First-principles data

We ran r²SCAN on a sheet of FeNi3S4 (remark: doubtful) and found that its workfunction is 5.19 eV.
When a neutral Ge vacancy defect (site 2 of 2) in GeSi$_{2}$ (P3m1) (supercell of 24 atoms, under germanium-rich conditions) is calculated with RPBE (remark: doubtful: it includes the strain energy of another functional's geometry), the formation energy is 2.11 eV.
When the omega-phase zirconium(0001) surface (11.4 Å thick film) is calculated with PBEsol+SOC, the calculated band gap is 0.00 eV. Measurements on bulk Zr (ω, P6/mmm) find a band gap of 0 eV (a metal, no gap).
When ordered W$_{0.75}$Mo$_{0.25}$SSe (Pm) is calculated with rev-vdW-DF2, the E$_{form}$ is -0.78 eV atom⁻¹.
We ran GGA-PBE on ordered Ta$_{0.5}$Nb$_{0.5}$P (Imm2) and found that its mean atomic volume is 15.9 Å3/atom.
When a substitutional N impurity at the C site (site 3 of 6) in TiSiC$_{2}$ (P3m1) (16.7% N doping) is calculated with GGA-PBE, the calculated width of the largest electronic gap close to E$_{F}$ is 0.815 eV and the calculated energy gap between occupied and unoccupied states is 0.000 eV.
When a sheet of MnCrAl2O4Cl4 (Fmm2) (2 layers) is calculated with rVV10, the maximum local spin moment is 3.235 Bohr magnetons.
We ran LDA on a sheet of 2H-WS2 (P63/mmc) (5 layers) and found that its ionisation energy is 5.39 eV. Experiment gives WS2 (R3m) an ionisation energy of 5.74 eV (film, 1 layer).
When ordered Ag$_{3}$CrO$_{4}$Br$_{0.5}$Cl$_{0.5}$ (P4mm) is calculated with PBEsol+U (remark: doubtful: the cell and its end members may not have kept one structure), the alloy formation enthalpy from the P4/nmm parent compounds Ag$_{3}$CrO$_{4}$Cl and Ag$_{3}$CrO$_{4}$Br is 0.590 meV per atom.
When HfZrTaSe6 (Cm) is calculated with PET-OMAD-S (machine-learned potential) (remark: doubtful: it includes the strain energy of another functional's geometry), the E$_{form}$ is -1.14 eV atom⁻¹.
When Ti3CN2 (P-3m1) is calculated with r²SCAN, the DOS near E$_{F}$ (about ±0.4 eV) is 0.345 states/eV per atom.
We ran LDA on the α-molybdenum diboride(10-11) surface (P6/mmm) (10.2 Å thick film) and found that its DOS near E$_{F}$ (about ±0.2 eV) is 0.375 states/eV per atom.
When Ge$_{3}$N$_{2}$O$_{3}$ (Cmcm) is calculated with MACE-MPA-0+D3(BJ) (machine-learned potential), the Hill-averaged shear modulus G$_{H}$ is 85.13 GPa, the Hill-averaged Young's modulus is 215.5 GPa, the highest Gamma-point phonon wavenumber of the calculated cell is 762.9 cm^-1, the Voigt-Reuss-Hill Poisson ratio ν$_{VRH}$ is 0.266, the polycrystalline longitudinal elastic wave velocity v$_{l}$ is 6.909 km s⁻¹ and the polycrystalline shear wave velocity is 3.903 km s⁻¹.
We ran LDA on a substitutional Si impurity at the C site (next to 4 Ta and 2 Zr) in Ta$_{3}$ZrC$_{4}$ (Pm-3m) (1 in every 16 substituted) and found that its DOS near E$_{F}$ (about ±0.4 eV) is 0.321 states/eV per atom.
When SnSi5C4Ge2 (P3m1) is calculated with GFN1-xTB (tight binding), the DOS near E$_{F}$ (about ±0.4 eV) is 0.118 states/eV per atom.
When CuNa$_{3}$O$_{2}$ (R-3c) is calculated with GGA-PBE, the calculated width of the largest electronic gap close to E$_{F}$ is 1.662 eV and the calculated energy gap between occupied and unoccupied states is 1.662 eV.
We ran optB88-vdW on a sheet of PtSe2 and found that its ionisation energy is 5.95 eV.
We ran GGA-PBE on the NbTiSi$_{2}$(100) surface (Immm) (5.4 Å thick film) and found that its surface energy per unit area is 1.93 J/m2.
When Pt$_{4}$Pd$_{2}$La$_{9}$ (P1) is calculated with GGA-PBEsol, the E$_{form}$ is -0.82 eV atom⁻¹.
When a (110)-oriented slab of tin (thickness ≈ 10 Å) is calculated with MS2, the workfunction is 4.29 eV.
When Mo2Cr2CN3 (P3m1) is calculated with SCAN, the E$_{form}$ is -0.39 eV atom⁻¹.
When the ordered Sn$_{0.25}$Si$_{0.75}$(11-20) surface (R3m) (8.1 Å film with H-terminated surfaces) is calculated with r²SCAN (remark: doubtful: it includes the strain energy of another functional's geometry), the surface energy referenced to the bulk and molecular H$_{2}$ is 0.111 J/m2.
We ran PET-OMAD-S (machine-learned potential) on a 2D form of ordered HfSe$_{0.75}$S$_{0.25}$Te and found that its E$_{form}$ is -1.09 eV atom⁻¹.
We ran Stillinger-Weber (force field) on ordered Cd$_{0.25}$Hg$_{0.75}$Se$_{0.125}$S$_{0.125}$Te$_{0.75}$ (R3m) and found that its C$_{44}$ is 15.76 GPa, its highest Gamma-point phonon wavenumber of the calculated cell is 321.7 cm^-1, its alloy formation enthalpy from the R3m parent compounds CdHg$_{3}$SeTe$_{3}$ and CdHg$_{3}$STe$_{3}$ is 0.726 meV per atom, its Voigt-Reuss-Hill Poisson ratio ν$_{VRH}$ is 0.333, its polycrystalline longitudinal elastic wave velocity v$_{l}$ is 3.024 km s⁻¹ and its polycrystalline shear wave velocity is 1.512 km s⁻¹.
When Ag2Ga (P-62m) is calculated with r²SCAN, the a is 7.711 Å and the lattice parameter c is 2.930 Å.
We ran MACE-MPA-0 (machine-learned potential) on the Pt$_{2}$Nb(010) surface (Immm) (8.0 Å thick film) and found that its surface energy per unit area is 2.64 J/m2.
We ran PBEsol+D3 on zinc-blende gallium phosphide and found that its mean atomic volume is 20.3 Å3/atom. Experimentally, it has a volume of 20.24 Å³/atom (diffraction).
We ran GGA-PBE on the Ti$_{4}$C$_{3}$N(11-20) surface (R-3m) (7.6 Å thick film) (remark: doubtful: it includes the strain energy of another functional's geometry) and found that its surface energy per unit area is 3.48 J/m2.
When the CaF2-type nickel disilicide(111) surface (15.6 Å thick film) is calculated with GGA-PBE, the workfunction is 4.51 eV. When NiSi2 (Fm-3m) is measured, the work function is 5.03 eV.
When a sheet of PbGeO2 (Pc) (2 layers) is calculated with rev-vdW-DF2, the cleavage energy is 0.34 J/m2.
When a substitutional Ga impurity at the Fe site in Al$_{9}$Fe$_{2}$Ba (P6/mmm) (1 in every 4 substituted) is calculated with GGA-PBE, the DOS near E$_{F}$ (about ±0.4 eV) is 0.302 states/eV per atom.
When ordered Mg$_{0.5}$Cd$_{0.5}$S$_{0.5}$Te$_{0.125}$Se$_{0.375}$ (Imm2) is calculated with GGA-PBEsol, the E$_{form}$ is -0.90 eV atom⁻¹.